Crystal, Symmetry, System, Theory, Theoretical smallest direct gap [eV], measured
zirconium diselenide (ZrSe2), "P2_1/c, no. 14", -, mBJ, 0.973, ZrSe2 (P-3m1): smallest direct gap 1.61 eV
rock-salt sodium hydride, -, -0.5% biaxial strain parallel to (001), HSE06@PBE, 5.829, -
LuAgOSe, "I4_1md, no. 109", -, TPSS, 2.159, -
PbGe2SiO8, "P2, no. 3", -, GGA-PBE, 0.844, -